At the r²SCAN level, SrAg10Al2 (Fmmm) shows an E_form of -0.1 eV per atom. According to diffusion Monte Carlo on cohesion (with LDA's fixed nodes, against r2SCAN), dimagnesium silicate (P-3m1, no. 164) has a DMC correction to the cohesive energy of -0.01 eV per atom. According to r2SCAN+rVV10, Sn2Sr6NF (Fm-3m, no. 225) has an atomic volume of 28 Å³/atom. At the r²SCAN level, Na2SO4 (Cmcm) shows a B0 of 49 GPa. Experimentally, Na2SO4 (thenardite, Fddd) has a bulk modulus of 43.4 GPa (single crystal, 298 K, adiabatic). According to r²SCAN, Na2Te2O7 (Imma, no. 74) has a calculated band gap Eg of 1.6 eV. According to r²SCAN, Al3Fe4Si (P4/mmm, no. 123) has a maximum magnetic moment on an individual atom of 2.56 Bohr magnetons, a spontaneous magnetization of 0.00 T, an absolute DOS spin polarization at EF of 0.00 % and an energy of the lowest non-ferromagnetic order relative to the ferromagnetic state of -28 meV per magnetic atom. According to HSE06 fit to orders, Monte Carlo, alpha-copper(II) metavanadate (transition: Néel) (remark: from a model that lacks a coupling along its rows) has a T_N from exchange constants fitted to HSE06 energies of spin configurations of 8 K. Experiment gives it a Néel temperature of 22.6 K (for Cu, of the Cu moments, by nuclear magnetic resonance, on a powder). At the r²SCAN level, AlNiY (P-62m, no. 189) shows an E_form of -0.6 eV per atom. At the r²SCAN level, MnTa2 (I4/mmm, no. 139) shows a calculated band gap Eg of 0.0 eV. According to r2SCAN+rVV10, CuAgSe2 (C2/m, no. 12) has an atomic volume of 20 Å³/atom. According to r²SCAN, InCo2Ge (3 3 1) (Fm-3m, no. 225) has a surface energy per unit area of 0.8 J m-2. At the r²SCAN level, Ga3Fe7 (C2/m, no. 12) shows a B0 of 152 GPa. At the G0W0 with the Wannier-Mott model (from r2SCAN) level, orthorhombic dicalcium germanide (remark: with the binding by the Wannier-Mott model) shows a calculated optical gap E_opt from G_0W_0 plus the Bethe-Salpeter equation of 0.94 eV and a lowest direct excitonic transition energy from G₀W₀ and the Bethe–Salpeter equation of 0.94 eV. At the r2SCAN+rVV10 level, ZrHf2GeO8 (I-42m, no. 121) shows an atomic volume of 11 Å³/atom. According to r²SCAN, V2TiC3 (1 0 -1) (C2/m, no. 12) has a surface energy per unit area of 1.5 J m-2. According to BEEF-vdW, NiTeO3 (Pnma) (compare: mixture) has a DFT formation energy E_form (BEEF-vdW) of -0.870 eV per atom, a BEEF-vdW ensemble standard deviation of the formation energy of 0.192 eV per atom, a spread in the energy relative to the mixture of competing phases of 42 meV/atom and a fraction of the ensemble in which it is lower in energy than the mixture of competing phases of 23 %. At the r²SCAN level, ordered Ga0.25Al0.75As (P-43m, no. 215) shows a net spin moment of 0.0 μB/atom. At the HSE06 level, Cr2CdSeS3 (Imm2, no. 44) shows an E_form of -1.0 eV per atom. According to r²SCAN, Al3Sr2Si (Pmm2, no. 25) has an atomic volume of 27 Å³/atom. According to r²SCAN, Co2Re (2 1 1) (Fd-3m, no. 227) has a surface energy per unit area of 3.1 J m-2. According to r2SCAN+U+rVV10, MoScO2 (C2/c, no. 15) has an E_form of -2.6 eV per atom. At the HSE06 level, Hg2AgYF8 (I422, no. 97) shows a calculated direct gap Eg^dir of 2.52 eV. According to r²SCAN, Zr2NiGe (P21/m) has a crystal density of 7.27 g/cm³, a formation energy ΔEcp relative to the most competing phases of 44 meV/atom, a cohesive energy per atom of 5.68 eV per atom and an electronic DOS g(EF) of 0.79 per eV per atom. According to r²SCAN, AlBi3Sb2O11 (Pc, no. 7) has a crystal density of 8.41 g/cm³, a formation energy ΔEcp relative to the most competing phases of 5 meV/atom and a cohesive energy per atom of 4.50 eV per atom.